First-principles data

Cd2TeSe [I-42d]; r2SCAN+rVV10; crystallographic density Dx 5.71 g/cm³; E_compound − E_competing phases 7 meV/atom; E_coh per atom 2.58 eV per atom
ordered Mg0.2Zn0.8S [P3m1]; r2SCAN+rVV10; bulk modulus 76 GPa
SrHo2Al2O7 [I4/mmm]; HSE06 (remark: 4f levels left out); theoretical energy gap 5.60 eV
Rb2TcI4Br2 [I4/mmm]; HSE06; theoretical energy gap 1.86 eV
CsC2N3 [Pbcm]; r²SCAN; ΔHf -0.13 eV per atom
(102)-oriented Sm4Cu5P7 surface [I-42m]; r²SCAN; surface energy 0.88 J m-2
ordered Cd0.25Zn0.75Se [P-43m]; HSE06; theoretical energy gap 2.05 eV; vs experiment: Cd0.25Zn0.75Se (alloy, F-43m): band gap 2.46 eV (film, 15 K, photoluminescence)
BiAlSe3 [Ama2]; r2SCAN+D4; ΔHf -0.69 eV per atom